## HfSiO4 in I-4m2
LDA results
calculated lowest direct band-gap energy E_dir: 3.871 eV

## magnesium zirconium titanium sulfide (Mg2ZrTiS6) in R3, -3% uniaxial strain along [11-20]
HSEsol results
calculated lowest direct band-gap energy E_dir: 2.155 eV

## WSeTe, atomically thin sheet, +4.8% biaxial strain in its plane
PBEsol results
calculated lowest direct band-gap energy E_dir: 0.992 eV

## SnGe3Si2N8 in Pm, +4.5% shear strain between [001] and [010]
PBE results
calculated lowest direct band-gap energy E_dir: 2.414 eV

## ordered Zr0.25Ti0.75O2 in C222, +0.5% uniaxial strain along [010]
GFN1-xTB (tight binding) results
calculated lowest direct band-gap energy E_dir: 1.734 eV

## ZnBeSTe in Cm, -1.6% biaxial strain in the (001) plane
HSE06@PBE results
calculated lowest direct band-gap energy E_dir: 2.529 eV

## cubic Cs3Sb in Fm-3m
PBEsol results
calculated lowest direct band-gap energy E_dir: 0.897 eV
measured: Cs3Sb (alloy, Fd-3m): band gap = 1.6 eV (300 K)

## WSSe in P-3m1, +1.5% shear strain between [1-100] and [11-20]
LDA results
calculated lowest direct band-gap energy E_dir: 1.766 eV
measured: WSSe (alloy, P63/mmc): optical gap = 1.77 eV (1 layer, micro-photoluminescence peak)

## AlInPSb in P3m1
HSE06 results
calculated lowest direct band-gap energy E_dir: 0.789 eV

## tin chloride (SnCl4) in P2/c
r2SCAN+rVV10 results
calculated lowest direct band-gap energy E_dir: 2.728 eV

## barium strontium titanium oxide (BaSrTi2O6) in P4/mmm
HSE06 results
calculated lowest direct band-gap energy E_dir: 3.283 eV
measured: BaSrTi2O6 (alloy, Pm-3m): smallest direct gap = 3.96 eV (film, optical transmittance)

## ZrGeO4 in P-4m2
PBEsol+U results
calculated lowest direct band-gap energy E_dir: 0.992 eV

## MgZn7O8 in Pm, -0.8% uniaxial strain along [010]
HSE06+D4 results
calculated lowest direct band-gap energy E_dir: 2.652 eV

## CdPbSb4O12 in P-31m
LDA (VWN) results
calculated lowest direct band-gap energy E_dir: 2.245 eV

## Zr3TiO8 in Pmm2
r2SCAN results
calculated lowest direct band-gap energy E_dir: 3.169 eV

## zinc-blende GaSb in F-43m
r2SCAN results
calculated lowest direct band-gap energy E_dir: 0.383 eV
measured: band gap = 0.72 eV (cubic, 300 K)